Computed values

Experimentally, AlRu (Pm-3m) has a shear modulus of 106 GPa (polycrystal, experimental column of Table 8) and a Young's modulus of 267 GPa (B2).
Task: estimate the DFT-LDA result for B2 AlRu [Pm-3m].
Answer: near-Fermi-level density of states (DOS, window half-width ≈ 0.4 eV) 0.740 states/eV per atom, Hill-averaged shear modulus GH 119.2 GPa, isotropic Young's modulus in the Voigt–Reuss–Hill (VRH) scheme 305.2 GPa, C11 358.3 GPa, C12 169.1 GPa and C44 139.1 GPa

Task: estimate the HSE06 hybrid DFT result for Lu3S4 [C2/m].
Answer: near-Fermi-level density of states (DOS, window half-width ≈ 0.4 eV) 0.198 states/eV per atom

Task: estimate the DFT (PBEsol) result for LaY3Se4 [Pm-3m].
Answer: near-Fermi-level density of states (DOS, window half-width ≈ 0.4 eV) 0.496 states/eV per atom, Γ-point frequency of the computational cell's topmost phonon branch 226.3 cm-1 and energy relative to the composition-weighted average of LaSe and YSe in their Fm-3m forms 30.54 meV per atom

Task: estimate the r²SCAN-L result for MoB2 [P6_3/mmc].
Answer: near-Fermi-level density of states (DOS, window half-width ≈ 0.4 eV) 0.284 states/eV per atom

Task: estimate the DFT (PBEsol) result for ordered Hf0.25Ti0.75TaGe [I4mm].
Answer: near-Fermi-level density of states (DOS, window half-width ≈ 0.4 eV) 0.552 states/eV per atom, Γ-point frequency of the computational cell's topmost phonon branch 266.7 cm-1 and energy relative to the composition-weighted average of HfTaGe and TiTaGe in their P4/nmm forms 8.856 meV per atom

Q: What does DFT-LDA give for ordered Sc3Bi2Se0.5S0.5 [C2/m]?
A: The near-Fermi-level density of states (DOS, window half-width ≈ 0.4 eV) is 0.430 states/eV per atom and the energy relative to the composition-weighted average of Sc3Bi2Se and Sc3Bi2S in their Immm forms is 0.633 meV per atom.

Task: estimate the mTASK result for ordered CdGe0.5Sn1.5Se3 [C2/m].
Answer: near-Fermi-level density of states (DOS, window half-width ≈ 0.4 eV) 0.102 states/eV per atom

Q: What does LDA (VWN) give for Ta2NiAl3 [P6_3/mmc] (at p = 20 GPa)?
A: The near-Fermi-level density of states (DOS, window half-width ≈ 0.4 eV) is 0.407 states/eV per atom.

Task: estimate the DFT (PBEsol) result for SrCa2As2P [Amm2].
Answer: near-Fermi-level density of states (DOS, window half-width ≈ 0.4 eV) 0.099 states/eV per atom, Hill-averaged shear modulus GH 29.69 GPa, isotropic Young's modulus in the Voigt–Reuss–Hill (VRH) scheme 74.34 GPa, Γ-point frequency of the computational cell's topmost phonon branch 368.4 cm-1, energy relative to the composition-weighted average of Ca3As2P and Sr3As2P in their P-62m forms 11.95 meV per atom and Poisson's ratio νH in the Hill approximation 0.252

Q: What does DFT (PBEsol) give for TaPtAl2 [Cmmm]?
A: The near-Fermi-level density of states (DOS, window half-width ≈ 0.4 eV) is 0.440 states/eV per atom and the Γ-point frequency of the computational cell's topmost phonon branch is 343.6 cm-1.

Task: estimate the DFT (PBEsol) result for Sc3Co6CdIn2 [C2/m].
Answer: near-Fermi-level density of states (DOS, window half-width ≈ 0.4 eV) 0.930 states/eV per atom

Q: What does r²SCAN-L give for Mn2GaSi [Cmmm]?
A: The near-Fermi-level density of states (DOS, window half-width ≈ 0.4 eV) is 0.548 states/eV per atom, the DOS spin polarization near EF is -42.29 % and the largest on-site spin moment is 2.177 μ_B.

Q: What does DFT (PBEsol) give for V3Mo3Ni2 [R32]?
A: The near-Fermi-level density of states (DOS, window half-width ≈ 0.4 eV) is 1.249 states/eV per atom, the DOS spin polarization near EF is 0.80 %, the Hill-averaged shear modulus GH is 107.3 GPa, the isotropic Young's modulus in the Voigt–Reuss–Hill (VRH) scheme is 280.5 GPa, the Γ-point frequency of the computational cell's topmost phonon branch is 312.1 cm-1 and the largest on-site spin moment is 0.070 μ_B.

Task: estimate the vdW-DF2 result for Sc6LiCd2Ga3 [Immm].
Answer: near-Fermi-level density of states (DOS, window half-width ≈ 0.4 eV) 0.784 states/eV per atom

Q: What does HSE12s give for YHfSb [I4/mmm]?
A: The near-Fermi-level density of states (DOS, window half-width ≈ 0.4 eV) is 0.783 states/eV per atom.

Task: estimate the r2SCAN meta-GGA result for Ti6Ru2CoNiCu2 [I4mm].
Answer: near-Fermi-level density of states (DOS, window half-width ≈ 0.4 eV) 0.888 states/eV per atom and Γ-point frequency of the computational cell's topmost phonon branch 307.0 cm-1

Task: estimate the HSE06 hybrid DFT result for Pd6CuAu2Zn3 [Cmmm].
Answer: near-Fermi-level density of states (DOS, window half-width ≈ 0.4 eV) 0.193 states/eV per atom

Q: What does r2SCAN meta-GGA give for Pd5In [P2/m]?
A: The near-Fermi-level density of states (DOS, window half-width ≈ 0.4 eV) is 0.806 states/eV per atom.

Task: estimate the r²SCAN+rVV10 result for MnCdZnO3 [P-3m1] (remark: not the ground state).
Answer: near-Fermi-level density of states (DOS, window half-width ≈ 0.4 eV) 0.223 states/eV per atom, DOS spin polarization near EF 97.73 % and largest on-site spin moment 4.383 μ_B

Task: estimate the GAM result for PtAuCuIn [F222].
Answer: near-Fermi-level density of states (DOS, window half-width ≈ 0.4 eV) 0.357 states/eV per atom

Q: What does DFT (PBEsol) give for BaAuO2 [C2/m]?
A: The near-Fermi-level density of states (DOS, window half-width ≈ 0.4 eV) is 1.075 states/eV per atom.

Task: estimate the DFT (PBEsol) result for Ca4Ag3AuP4 [Imm2].
Answer: near-Fermi-level density of states (DOS, window half-width ≈ 0.4 eV) 0.189 states/eV per atom

Task: estimate the DFT (PBEsol) result for Ta2NbRu3Ni3Cu3 [P-1].
Answer: near-Fermi-level density of states (DOS, window half-width ≈ 0.4 eV) 0.372 states/eV per atom, Hill-averaged shear modulus GH 108.7 GPa, isotropic Young's modulus in the Voigt–Reuss–Hill (VRH) scheme 283.8 GPa, Γ-point frequency of the computational cell's topmost phonon branch 261.1 cm-1, energy relative to the composition-weighted average of NbRuNiCu and TaRuNiCu in their Pmmm forms 0.136 meV per atom and Poisson's ratio νH in the Hill approximation 0.305

Task: estimate the LDA (VWN) result for ordered PdNi2Zn0.5Cd2.5 [I4/mmm] (at p = 4.5 GPa).
Answer: near-Fermi-level density of states (DOS, window half-width ≈ 0.4 eV) 0.411 states/eV per atom

Q: What does optB88-vdW give for In2AsN [P4/mmm]?
A: The near-Fermi-level density of states (DOS, window half-width ≈ 0.4 eV) is 0.510 states/eV per atom and the Γ-point frequency of the computational cell's topmost phonon branch is 247.1 cm-1.

Task: estimate the OFR2 result for TiTa2Nb3N6 [P3m1].
Answer: near-Fermi-level density of states (DOS, window half-width ≈ 0.4 eV) 0.296 states/eV per atom

Q: What does HSE06 hybrid DFT give for Nb2PtAl3 [P6_3/mmc]?
A: The near-Fermi-level density of states (DOS, window half-width ≈ 0.4 eV) is 0.303 states/eV per atom, the Hill-averaged shear modulus GH is 112.8 GPa, the isotropic Young's modulus in the Voigt–Reuss–Hill (VRH) scheme is 280.4 GPa, the C11 is 320.8 GPa, the C12 is 88.61 GPa and the C13 is 117.3 GPa.

Q: What does r2SCAN meta-GGA give for ordered Hf0.5Ti0.5Fe5 [C2/m] (remark: doubtful)?
A: The near-Fermi-level density of states (DOS, window half-width ≈ 0.4 eV) is 0.731 states/eV per atom, the DOS spin polarization near EF is -49.39 %, the Γ-point frequency of the computational cell's topmost phonon branch is 297.5 cm-1, the largest on-site spin moment is 2.701 μ_B and the energy relative to the composition-weighted average of TiFe5 and HfFe5 in their Cmmm forms is 6.241 meV per atom.

Q: What does DFT-LDA give for ScAgGa [Imm2]?
A: The near-Fermi-level density of states (DOS, window half-width ≈ 0.4 eV) is 0.574 states/eV per atom.

Q: What does r²SCAN+rVV10 give for YAg2In [I4/mmm]?
A: The near-Fermi-level density of states (DOS, window half-width ≈ 0.4 eV) is 0.335 states/eV per atom.

Task: estimate the r2SCAN meta-GGA result for MgHfCuZn [Imm2].
Answer: near-Fermi-level density of states (DOS, window half-width ≈ 0.4 eV) 0.344 states/eV per atom

Task: estimate the DFT (PBEsol) result for InGaY4Sb6 [Cm].
Answer: near-Fermi-level density of states (DOS, window half-width ≈ 0.4 eV) 0.221 states/eV per atom